{"compound": "CdZn3Se4", "space_group": "P-43m, No. 215", "method": "DFT-r2SCAN", "isotropic average of the static dielectric tensor": 9.8, "average polar optical phonon (POP) energy [meV]": 29, "average phonon energy [meV]": 18}
{"compound": "wurtz-stannite Cu2MgSiSe4", "method": "DFT-r2SCAN", "isotropic average of the static dielectric tensor": 9.0, "average polar optical phonon (POP) energy [meV]": 36, "average phonon energy [meV]": 22}
{"compound": "GaAlSb2", "space_group": "R3m, No. 160", "method": "DFT-r2SCAN", "isotropic average of the static dielectric tensor": 13.7, "average polar optical phonon (POP) energy [meV]": 33, "average phonon energy [meV]": 22}
{"compound": "Ba2GeSe4", "space_group": "P2_1/m, No. 11", "method": "DFT-r2SCAN", "isotropic average of the static dielectric tensor": 15.4, "average polar optical phonon (POP) energy [meV]": 15, "average phonon energy [meV]": 15}
{"compound": "zinc blende ZnTe", "experiment": "static permittivity = 10.3 (zincblende)", "method": "DFT-r2SCAN", "isotropic average of the static dielectric tensor": 10.4, "average polar optical phonon (POP) energy [meV]": 26, "average phonon energy [meV]": 16}
{"compound": "MgCdSe2", "space_group": "R3m", "method": "DFT-r2SCAN", "isotropic average of the static dielectric tensor": 8.0, "average polar optical phonon (POP) energy [meV]": 31, "average phonon energy [meV]": 20}
{"compound": "CuGaTeSe", "space_group": "Cc, No. 9", "method": "DFT-r2SCAN", "isotropic average of the static dielectric tensor": 12.8, "average polar optical phonon (POP) energy [meV]": 28, "average phonon energy [meV]": 18}
{"compound": "alpha-PbO2-type MgF2", "experiment": "MgF2 (P42/mnm): static permittivity = 5.5", "method": "DFT-r2SCAN", "isotropic average of the static dielectric tensor": 5.3, "average polar optical phonon (POP) energy [meV]": 68, "average phonon energy [meV]": 41}
{"compound": "Hf2TiO6", "space_group": "P4_2/mnm, No. 136", "method": "DFT-r2SCAN", "isotropic average of the static dielectric tensor": 43.2, "average polar optical phonon (POP) energy [meV]": 85, "average phonon energy [meV]": 45}
{"compound": "fischesserite Ag3AuSe2", "method": "DFT-r2SCAN", "isotropic average of the static dielectric tensor": 22.1, "average polar optical phonon (POP) energy [meV]": 14, "average phonon energy [meV]": 11}
{"compound": "chalcopyrite CdSiAs2", "method": "DFT-r2SCAN", "isotropic average of the static dielectric tensor": 13.9, "average polar optical phonon (POP) energy [meV]": 27, "average phonon energy [meV]": 24}
{"compound": "Ba2MgB2S6", "space_group": "C2/m, No. 12", "method": "DFT-r2SCAN", "isotropic average of the static dielectric tensor": 12.8, "average polar optical phonon (POP) energy [meV]": 31, "average phonon energy [meV]": 34}
{"compound": "Sr2GeO4", "space_group": "P2_1/c, No. 14", "method": "DFT-r2SCAN", "isotropic average of the static dielectric tensor": 12.2, "average polar optical phonon (POP) energy [meV]": 50, "average phonon energy [meV]": 39}
{"compound": "clinopyroxene MgGeO3", "space_group": "C2/c, No. 15", "experiment": "MgGeO3 (Pbca): static permittivity = 6.8 (polycrystal, microwave dielectric measurement)", "method": "DFT-r2SCAN", "isotropic average of the static dielectric tensor": 8.0, "average polar optical phonon (POP) energy [meV]": 77, "average phonon energy [meV]": 52}
{"compound": "AgCd2GaSe2S2", "space_group": "Cm, No. 8", "method": "DFT-r2SCAN", "isotropic average of the static dielectric tensor": 10.8, "average polar optical phonon (POP) energy [meV]": 26, "average phonon energy [meV]": 19}
{"compound": "chalcopyrite CuBS2", "method": "DFT-r2SCAN", "isotropic average of the static dielectric tensor": 9.1, "average polar optical phonon (POP) energy [meV]": 68, "average phonon energy [meV]": 42}